compound; space group; case; theory; remark; result; expt.
nickel copper zinc nitride Ni14CuZn5N4; P4/m, no. 83; -; r2SCAN; -; average volume per atom 10.5 Å³/atom; -
BaMn2AsN(1 1 2); Cmcm, no. 63; -; r2SCAN; on (112), N next to Ba and Mn, H to N; E_ads(dissociated NH3, adjacent fragments, r2SCAN) -1.39 eV; -
ordered ScHf0.5Ti0.5Ir2; Pmm2, no. 25; -; r2SCAN; -; "mass per unit volume 13.25 g/cm³; ΔE vs. competing phases 199 meV/atom; cohesion energy 6.82 eV per atom; electronic density of states at the Fermi level N(EF) 0.72 per eV per atom"; -
LaSn; Pnma; -; r2SCAN; -; "mass per unit volume 6.63 g/cm³; ΔE vs. competing phases -19 meV/atom; cohesion energy 4.51 eV per atom; electronic density of states at the Fermi level N(EF) 0.65 per eV per atom"; -
B1 rubidium fluoride; -; -; r2SCAN+rVV10; -; ΔEf -2.92 eV per atom; formation enthalpy = -549.2 kJ/mol (298 K, thermochemical table)
thallium magnesium oxide Tl2MgO4; P4_122, no. 91; (1 0 0) facet; r2SCAN; may be polar; specific surface energy 1.14 J m-2; -
Er2O2Se; P-3m1; -; r2SCAN; -; K0 127 GPa; -
Li2MgF4; P4122; ion: Li, by: vacancy, directions: 1; a search for hops corrected in HSE06 (with a learned potential, which alone relaxed some or all structures); -; HSE06 hybrid-functional diffusion barrier of lithium vacancies along the easiest route 0.16 eV; -
beryllium nitride; R-3c, no. 167; -; HSE06; -; computed electronic band gap 5.58 eV; Be3N2 (Ia-3): band gap = 3.8 eV (film, ellipsometry)
Sc17Co8Ga7 intermetallic; Fm-3m, no. 225; -; r2SCAN; -; "maximum local moment m_max 1.66 μ_B; volume magnetization μ0M 0.00 T; absolute spin polarisation at the Fermi level 0.00 %; energetic preference for ferromagnetism over the lowest-lying alternative ordering -6 meV per magnetic atom"; -
calcium silver tin oxide CaAg2SnO4; C2/c, no. 15; Pd-on-Ag substitution (PdAg); r2SCAN+rVV10, against HSE06's band edges; -; "donor level below the CBM 1.68 eV; acceptor level above the VBM 1.81 eV; distance of the deepest charge transition level from the closer band edge 0.66 eV; peak position of the acceptor luminescence band 1.48 eV; classical capture barrier 2.67 eV"; -
Ni2PtGa3; Cmmm; (001) surface, no spin; r2SCAN; -; vacuum work function 4.50 eV; -
cesium gold hydride Cs2AuH2; Cmce, no. 64; (1 0 0) facet; r2SCAN+rVV10; -; vacuum work function 2.27 eV; -
CuAl2Sn2As5; C2; neutral Cu vacancy, Cu-rich; r2SCAN; -; E_f 0.96 eV; -
SbAs3Te6; P21/m; -; HSE06; -; "computed direct band gap 0.77 eV; computed band-gap energy (incl. SOC) 0.54 eV"; -
lithium iron aluminum oxide Li2FeAlO4; C222_1, no. 20; (1 1 0) facet; r2SCAN+U; -; IP 5.53 eV; -
RuInSi2P5; P1, no. 1; -; r2SCAN; -; "shear modulus μ 77 GPa; Young's modulus E 188 GPa"; -
2H-VSe2; P63/mmc; -; rev-vdW-DF2; the magnetic order is undecided; magnetization M 0.29 μB per atom; -
KAg3GaTa3O12; P2_1/m, no. 11; -; PBEsol; -; "shear modulus μ 86 GPa; Young's modulus E 224 GPa"; -
calcium silver germanide CaAgGe; Pnma, no. 62; -; r2SCAN; -; "mass per unit volume 5.67 g/cm³; ΔE vs. competing phases 40 meV/atom; cohesion energy 3.44 eV per atom; electronic density of states at the Fermi level N(EF) 0.46 per eV per atom"; -
bridgmanite (magnesium metasilicate); -; -; r2SCAN; -; K0 257 GPa; bulk modulus = 253 GPa (perovskite, 298 K, adiabatic)
CsGaSe3; R-3; -; r2SCAN+rVV10; -; K0 11 GPa; -
Ra2PtAu2 intermetallic; Cmcm, no. 63; -; r2SCAN; -; "shear modulus μ 18 GPa; Young's modulus E 47 GPa"; -
Sr4ThO4N; I4/mmm; -; r2SCAN+rVV10; -; "mass per unit volume 6.48 g/cm³; ΔE vs. competing phases 53 meV/atom; cohesion energy 5.77 eV per atom; electronic density of states at the Fermi level N(EF) 0.14 per eV per atom"; -